Y<sub>3</sub>MgH<sub>4</sub> in P4/mmm, no. 123
functional: r2SCAN meta-GGA
density: 3.88 g/cm³
energy above competing phases: 15 meV/atom
cohesive energy: 3.54 eV/atom
states at Fermi level: 0.37 per eV per atom

K2PdH4 in I4/mmm
functional: r2SCANh
net moment: 0.00 μB/atom

Fe<sub>3</sub>CrO<sub>6</sub> in R32, no. 155
functional: r2SCAN+U
volume: 10.1 Å³/atom

Na<sub>2</sub>PtI<sub>6</sub> in R3, no. 146
functional: HSE06 hybrid DFT
theoretical band gap: 1.67 eV

CaLu<sub>2</sub>Ag<sub>2</sub>S<sub>5</sub> in C2/m, no. 12
functional: r2SCAN meta-GGA
theoretical band gap: 1.71 eV

sodium manganese dioxide in Pmmn, no. 59
functional: r2SCAN+U
density: 4.23 g/cm³
energy above competing phases: -73 meV/atom
lab value: density 4.2 g/cm³ (β)

TlInO<sub>2</sub> in R-3m, no. 166
functional: r2SCAN meta-GGA
density: 9.43 g/cm³
energy above competing phases: 70 meV/atom
cohesive energy: 3.88 eV/atom

BaLaF<sub>5</sub> in P4/mmm, no. 123
functional: r2SCAN meta-GGA
energy of formation: -4.35 eV/atom

CuFe<sub>3</sub>O<sub>6</sub> in R3, no. 146
functional: r2SCAN+U
net moment: 0.30 μB/atom

Cr<sub>3</sub>AlB<sub>4</sub> in Pmmm, no. 47
functional: r2SCAN meta-GGA
volume: 8.7 Å³/atom
lab value: volume 8.83 Å³/atom (diffraction)

barium uranate(IV) in Pnma, no. 62
functional: r2SCAN meta-GGA
largest atomic moment: 1.64 μB
magnetisation: 0.27 T
lead of parallel spins over the best other order: 9 meV per magnetic atom

Ca<sub>2</sub>Ni<sub>3</sub>Ru<sub>3</sub>B<sub>4</sub> in Imm2, no. 44
functional: r2SCAN meta-GGA
volume: 12.1 Å³/atom

KLaNbMoO<sub>6</sub> in P2<sub>1</sub>, no. 4
functional: r2SCAN meta-GGA
energy of formation: -2.79 eV/atom

alpha-CsPbI3 in Pm-3m
functional: DFT (PBE)
volume: 52.3 Å³/atom
lab value: CsPbI3 (Pnma): volume 47.46 Å³/atom (295 K, diffraction)

Lu<sub>2</sub>H<sub>2</sub>TeSe in P3m1, no. 156
functional: r2SCAN, at 300 K with vibrations
volume at 300 K with vibrations by r2SCAN: 17.26 Å³ per atom

PO<sub>2</sub> in C2, no. 5
functional: DFT (PBE)
volume: 20.8 Å³/atom